Computed values

Fe$_2$Co$_3$Ga in P4/mmm by DFT (PBE) => computed band gap 0.00 eV
zinc blende Si$_{0.5}$Ge$_{0.5}$ in F$\bar{4}$3m by PBE0@PBE => computed smallest direct gap 3.063 eV
wurtzite MgTe in P63mc, (10-10) surface, 11.9 Å film by DFT (PBEsol) => surface energy 0.33 J/m²
In2GaAlN4 in P3m1, (11-20) surface, 8.4 Å film by HSE06@PBE => electron affinity 4.35 eV
Li$_2$MgPb in P6$_3$/mmc, Li$_{\mathrm{Pb}}^{0}$, relative to the pure elements, supercell of 24 atoms by r2SCAN+rVV10 (remark: doubtful: it includes the strain energy of another functional's geometry) => formation energy 2.27 eV
TaW3GeSi7 in Cm, neutral W vacancy (site 2 of 3), 36-atom cell, from the pure elements by DFT-LDA (remark: doubtful: it includes the strain energy of another functional's geometry) => formation energy 3.54 eV
Li2HfWO6 in R3, Pt substituting for Li (3-fold site), 1 in 8 by DFT (PBE) => substitution energy 6.99 eV
ordered Zn$_{0.75}$Cd$_{0.25}$Te in P$\bar{4}$3m by DFT-LDA (remark: doubtful: it includes the strain energy of another functional's geometry) => energy of mixing from ZnTe and CdTe in the R3m structure 10.14 meV/atom
MoN in I4/mmm, (110) surface, 6.0 Å thick film by DFT (PBE) => work function 3.71 eV; vs lab value: MoN (phase not stated): work function 5.33 eV (capacitor top electrode material)
PdPt, (101) film, about 11 Å thick ({111} on the underlying cubic axes), with Ni for the outermost Pd by WC => magnetic moment 0.36 μB per atom
B1 PbS by DFT (PBEsol) => computed gap between filled and empty levels 0.190 eV, computed widest gap near the Fermi level 0.252 eV; vs lab value: band gap 0.41 eV (powder, diffuse reflectance)
wurtzite HgTe, (10$\bar{1}$0) surface, 8.0 Å thick film by DFT (PBE) => ionization energy 4.99 eV; vs lab value: HgTe (F-43m): ionisation energy 5.5 eV (photoelectric threshold)
Sn2SSe in P21/m, sheet, 1 layer by HSE06@PBE => ionization energy 4.56 eV
ordered MoS$_{0.5}$Se$_{0.25}$Te$_{1.25}$ in Pm, V$_{\mathrm{Te}}^{0}$ (site 5 of 5), relative to the pure elements, supercell of 24 atoms by DFT-LDA (remark: doubtful: it includes the strain energy of another functional's geometry) => formation energy 3.17 eV
LiCuSn$_2$ in P$\bar{3}$m1, (11$\bar{2}$0) surface, 6.4 Å thick film by DFT (PBE) => work function 4.16 eV
CrGeTe2 in Pnnm, (100) surface, 10.2 Å film by DFT (PBE) => density of states within about 0.2 eV of the Fermi level 0.293 states/eV per atom, spin polarisation near the Fermi level 98.14 %, largest spin moment on one atom 3.477 μB
NbC in I4/mmm, S$_{\mathrm{C}}$, doped with 12.5% sulfur and biaxially strained by +1.6% in the (001) plane by DFT (PBE) => density of states within about 0.4 eV of the Fermi level 0.312 states/eV per atom
Ca$_5$ZnO$_6$ in P2/m by HSE06@PBE => computed band gap 4.97 eV
ordered Sn$_{0.25}$Ge$_{0.25}$Si$_{0.5}$O$_2$ in P1 by DFT (PBEsol) => mean distance from Sn to its 4 nearest neighbours 1.948 Å
ordered W$_{0.25}$Mo$_{0.75}$S$_2$ in Imm2, Fe$_{\mathrm{Mo}}$ (site 2 of 2), site fraction 1/6 by r2SCAN+rVV10 => net spin moment of the cell 2 μB, largest spin moment on one atom 2.265 μB
Bi$_2$O$_2$Se in I4/mmm, (101) surface, 7.4 Å thick film by DFT (PBEsol) => mean distance to the nearest neighbour 2.320 Å, distance between the film's outermost nuclei 5.803 Å, shortest distance between two atoms 2.160 Å
1T-HfS2 in P-3m1, sheet, 1 layer by GLLB-SC => electron effective mass 0.45 electron masses
KAgIn$_2$Se$_2$ in P$\bar{3}$m1, (11$\bar{2}$0) surface, 4.1 Å thick film by DFT (PBE) => surface energy 0.23 J/m²
HfSi$_2$N$_4$ in Cc, O$_{\mathrm{N}}$ (site 1 of 4), site fraction 1/16 by DFT (PBE) (remark: doubtful) => net spin moment of the cell 0.165 μB, largest spin moment on one atom 0.019 μB
Bi$_3$SbSe$_3$Te$_3$, atomically thin sheet by DFT (PBEsol) (remark: doubtful) => electron affinity 4.89 eV
ordered Sn$_{0.25}$Si$_{0.75}$ in P$\bar{4}$m2, Sn$_{\mathrm{Si}}^{0}$ (next to 2 Si and 2 Sn), 32-atom host supercell, Si-rich regime by MACE-MPA-0 (machine-learned potential) => formation energy -0.23 eV
ordered ZnS$_{0.75}$Se$_{0.25}$ in Cm by PET-OMAD-S (machine-learned potential) => volume 20.0 Å³ per atom
BiSbSeTe$_2$ in Pm, atomically thin sheet, 2-layer slab by HSE06 hybrid DFT (remark: doubtful) => ionization energy 5.01 eV
W9Ga2Si16 in P1, far pair by r2SCAN+SOC (remark: doubtful: it includes the strain energy of another functional's geometry) => interaction energy of the pair (negative for attraction) 0.143 eV
Sc$_2$Al in P6$_3$/mmc, (10$\bar{1}$0) surface, 12.6 Å thick film by DFT-LDA => density of states within about 0.2 eV of the Fermi level 1.135 states/eV per atom
L12 FeNi3 in Pm-3m, (111) surface, 8.1 Å film by SevenNet-l3i5 (machine-learned potential) => surface energy 1.87 J/m²
rock salt HfC in Fm$\bar{3}$m by r2SCAN+rVV10 => computed band gap 0.00 eV